DFT results

LiNbFePb (F-43m) by hybrid DFT (HSE06) => density ρ 10.31 g/cm³, average nearest-neighbour interatomic distance 2.668 Å, cell parameter a 6.160 Å, average bond length from Fe to its 8 closest atoms 2.668 Å
Ir₃PtNi₂ (P3m1) by hybrid DFT (HSE06) (remark: doubtful: it includes the strain energy of another functional's geometry) => formation energy -0.02 eV per atom
CoPdSi2 (P21) by LAK (remark: doubtful: it includes the strain energy of another functional's geometry) => formation energy -0.10 eV per atom
CuInSe2 (P-4m2) by DFT (r2SCAN) => average volume per atom 24.6 Å³ per atom [experiment: CuInSe2 (I-42d): volume 24.26 Å³/atom (diffraction)]
Ta₄FeCo (I422) by MS2 => calculated E_gap 0.00 eV
VSe₂H, two-dimensional (2D) nanosheet, double layer, interlayer rotation 180°, Se–Se eclipsed across the interface by DFT (r2SCAN) => E_vac − E_CBM 4.38 eV
HfIrSi (Pnma) by vdW-DF3-opt2 => density of electronic states g(E) within roughly 0.4 eV on either side of the Fermi level 0.516 states/eV per atom
USbTe (P4/nmm) by hybrid DFT (HSE06) => calculated E_gap 0.00 eV [experiment: band gap 0 eV (a metal, no gap)]
NbMoS₄ (R3m), 2:2 superlattice by GFN1-xTB (tight binding) => calculated E_gap 0.00 eV
Sn₂Zn₂TeSSe₂ (P3m1), 1:1 superlattice by rev-vdW-DF2 => formation energy -0.37 eV per atom
HfBiTe, two-dimensional (2D) nanosheet, bilayer, one layer rotated by 180°, Te directly above Hf by rev-vdW-DF2 => density of electronic states g(E) within roughly 0.2 eV on either side of the Fermi level 0.475 states/eV per atom, bilayer E_bind per unit area 0.406 J/m2
NbSiC₂ (Pmc2₁) by PET-MAD-S 1.6 (machine-learned potential) => average volume per atom 11.8 Å³ per atom
Mo2RuPtSi2 (P21/c), 2 + 2 superlattice by DFT (r2SCAN) => average volume per atom 14.2 Å³ per atom
Pd₂NiPtSi₂ (P2₁/m), 2:2 superlattice by r²SCAN+rVV10 => density of electronic states g(E) within roughly 0.4 eV on either side of the Fermi level 0.190 states/eV per atom
rock-salt SrO (Fm3̄m) by rigid-ion Morse (force field) => polycrystalline longitudinal sound velocity 5.102 km s⁻¹, transverse elastic wave velocity in the polycrystal 2.868 km s⁻¹, Debye temperature from elastic wave velocities 369.3 K [experiment: longitudinal speed of sound 5.771 km/s (rock salt, single crystal, 298 K, Hill average from single-crystal constants, ultrasonic pulse), transverse speed of sound 3.435 km/s (rock salt, single crystal, 298 K, Hill average from single-crystal constants, ultrasonic pulse), Debye temperature 446 K (rock salt, calorimetric, from very high temperature heat capacity)]
La2Au2AlInGa4 (Pmm2), 1 + 1 superlattice by hybrid DFT (HSE06) => calculated E_gap 0.00 eV
NaLiSc₂S₄ (P3m1), 1:1 superlattice by MACE-MPA-0 (machine-learned potential) => stiffness matrix element C11 113.4 GPa, stiffness matrix element C12 30.29 GPa, stiffness matrix element C13 20.43 GPa, stiffness matrix element C33 92.52 GPa, stiffness matrix element C44 -24.45 GPa, highest phonon frequency at q = 0 for the cell used in the calculation 391.4 cm-1
Hf₃Si (Pm3̄n) by DFT (r2SCAN) => average volume per atom 19.3 Å³ per atom
Cd₄SeTe₃ (R3m) by CAM-B3LYP (remark: doubtful: the k-mesh, or the interpolation on it, may be too coarse) => photon energy at which the absorption coefficient reaches 10 μm⁻¹ 3.943 eV
Nb3Ti2Mo2 (R-3m) by HISS => density of electronic states g(E) within roughly 0.4 eV on either side of the Fermi level 0.803 states/eV per atom
CuAuAgIn (P21/m), 2 + 2 superlattice by DFT (r2SCAN) => calculated E_gap 0.00 eV
rock-salt MgTe by r²SCAN-L => photon energy at which the absorption coefficient reaches 10 μm⁻¹ 2.827 eV, spectral reflectance at 589 nm 27.55 %, RI at 589 nm 3.209, absorption index k at 589 nm 0.000, RI at 193 nm 1.492, absorption index k at 193 nm 2.718
MgCuAgSnTe4 (P2), 2 + 2 superlattice by PET-MAD-S 1.6 (machine-learned potential) => Hill shear modulus 14.39 GPa, E_VRH 38.80 GPa, Poisson's ratio (Voigt–Reuss–Hill average) 0.348, polycrystalline longitudinal sound velocity 3.386 km s⁻¹, transverse elastic wave velocity in the polycrystal 1.635 km s⁻¹, Debye temperature from elastic wave velocities 172.7 K
ErIrSi₃ (I4mm) by BEEF-vdW => average volume per atom 17.2 Å³ per atom
CsAgCdSe2 (I-4m2) by DFT (r2SCAN) => formation energy -0.85 eV per atom
CrMoP₂ (P6̄m2), 4:4 superlattice by HSEsol => density of electronic states g(E) within roughly 0.4 eV on either side of the Fermi level 0.302 states/eV per atom
Cr₂Ru₂Fe₂InGa (P4̄m2), 1:1 superlattice by DFT (PBEsol) => average volume per atom 12.9 Å³ per atom
Cs₂Pb₂AsP (R3m), 1:1 superlattice by hybrid DFT (HSE06) => formation energy -0.34 eV per atom
YZrCoNiAl (Pmm2), 1:1 superlattice by DFT (r2SCAN) => average bond length from Ni to its 10 closest atoms 2.744 Å
W₂IrCo (P4/mmm) by DFT (r2SCAN) => density ρ 18.34 g/cm³, average nearest-neighbour interatomic distance 2.699 Å, cell parameter a 3.817 Å, length of lattice vector c 3.845 Å, average bond length from W to its 12 closest atoms 2.706 Å
HfZrN₂ (P6₃/mmc) by vdW-DF => density of electronic states g(E) within roughly 0.4 eV on either side of the Fermi level 0.122 states/eV per atom
NbIr₃ (P6₃/mmc) by LAK => density of electronic states g(E) within roughly 0.4 eV on either side of the Fermi level 0.354 states/eV per atom